LDA predicts that SrAl2HfO6 [Imm2] has a calculated direct band gap of 3.946 eV.

GW (G0W0 from PBEsol) predicts that Mg2HfSiO6 [R3] has a calculated direct band gap of 6.985 eV.

HSE06@PBE gives LaYAl2O6 [P-3m1] a calculated direct band gap of 5.287 eV.

HSE06@PBE predicts that CdZn5S4Se2 [P3m1] (under uniaxial strain of +0.8% in the [1-100] direction) has a calculated direct band gap of 2.244 eV.

LDA gives CdZnSSe [P3m1] (-3% biaxial strain in the (0001) plane) (remark: doubtful: the gap is so narrow that the bands may be crossed or inverted) a calculated direct band gap of 0.073 eV. When Cd0.5Zn0.5S0.5Se0.5 (wurtzite, P63mc) is measured, the band gap is 2.43 eV (film, 300 K, optical transmission).

revPBE+D3(BJ) gives SD-Li2PNO2 (+3% (010) biaxial strain) a calculated direct band gap of 5.755 eV.

GW (G0W0 from PBEsol) gives BN [Fmm2] a calculated direct band gap of 6.226 eV. Measurements on BN (hexagonal layered, P63/mmc) find a smallest direct gap of 6.36 eV (film, 300 K, photocurrent excitation spectroscopy).

GW (G0W0 from PBEsol) predicts that zinc blende ZnS [F-43m] (+2% strain along [111], no Poisson relaxation) has a calculated direct band gap of 3.179 eV. Experimentally, unstrained ZnS (β, F-43m) has a band gap of 3.6 eV (0 K).

HSE06@PBE gives Al4SbAs3 [P-43m] (-0.75% biaxial strain in the (001) plane) a calculated direct band gap of 1.313 eV.

r2SCAN gives calcite LuBO3 (-2% (0001) biaxial strain) a calculated direct band gap of 5.974 eV.

PBE+D3(BJ) gives tetragonal MgF2 a calculated direct band gap of 7.108 eV. Measurements on it find a band gap of 12.2 eV.

optB86b-vdW predicts that GeSi2 [C2/m] (under uniaxial strain of +3.6% in the [100] direction) has a calculated direct band gap of 0.843 eV.

PBE gives a 2D sheet of CdI2 (biaxial in-plane strain ε = +2.25%) a calculated direct band gap of 2.651 eV.

HSE06@PBE predicts that elpasolite Cs2NaInCl6 (under biaxial strain of +1.6% in the (001) plane, other dimensions fixed) has a calculated direct band gap of 4.491 eV. In experiments on unstrained Cs2NaInCl6 (Fm-3m), the optical gap is 4.9 eV (powder, UV-vis absorption).

PBEsol gives BaCaHf2O6 [Amm2] a calculated direct band gap of 3.867 eV.

PBE0@PBE predicts that beta-Ge3N4 has a calculated direct band gap of 4.595 eV.

HSE06@PBE predicts that MgCdZnSe3 [P3m1] has a calculated direct band gap of 1.962 eV.

PBEsol gives Cs2Ca2Cl5Br [Cmmm] a calculated direct band gap of 5.042 eV.

GW (G0W0 from LDA) gives RbHgF3 [Pm-3m] a calculated direct band gap of 4.915 eV.

AM05 gives cubic BaZrO3 [Pm-3m] (+3% biaxial strain in the (001) plane) a calculated direct band gap of 3.125 eV. When unstrained BaZrO3 (cubic perovskite, Pm-3m) is measured, the smallest direct gap is 4.86 eV (UV-visible transmittance).

mBJ predicts that LuTaO4 [P-4m2] (pressure: 6 GPa) has a calculated direct band gap of 4.314 eV.

PBE0+D3(BJ) gives Cd6S4SeTe [P3m1] a calculated direct band gap of 1.229 eV.

HSE06@PBE predicts that ordered Sn0.5Si0.5O2 [Cmmm] (under uniaxial strain of -1% in the [100] direction) has a calculated direct band gap of 3.755 eV.

PBE+D3 predicts that beta-Si3N4 [P63/m] (+0.5% biaxial strain in the (10-10) plane) has a calculated direct band gap of 4.407 eV. As measured, unstrained Si3N4 (cubic spinel, Fd-3m) has a band gap of 4.8 eV (powder, soft X-ray absorption and emission spectroscopy).

r2SCAN gives cubic SrTiO3 [Pm-3m] (+2% strain along [001], no Poisson relaxation) a calculated direct band gap of 2.599 eV. In the lab, unstrained SrTiO3 (Pm-3m) shows a smallest direct gap of 3.74 eV (photoelectrolysis quantum efficiency).

PBEsol0 predicts that CsGeBrI2 [Cm] has a calculated direct band gap of 1.913 eV.

HSE06@PBE predicts that SnWO5 [Pmc2_1] has a calculated direct band gap of 3.623 eV.

vdW-DF-cx predicts that K3LaBr6 [Fm-3m] has a calculated direct band gap of 3.927 eV.

PBE+D3 gives Zn2Ge2AsP3 [C2] a calculated direct band gap of 1.083 eV.

GLLB-SC predicts that MgCd2SeTe2 [P3m1] (-2.4% strain along [1-100], no Poisson relaxation) has a calculated direct band gap of 1.888 eV.

HSE06@PBE gives H2SO3 [P1] (lattice parameters set to H2SeO3 values) a calculated direct band gap of 7.138 eV.

HSE06@PBE gives In3GaAl2N6 [Cm] (+2.4% (001) biaxial strain) a calculated direct band gap of 1.908 eV.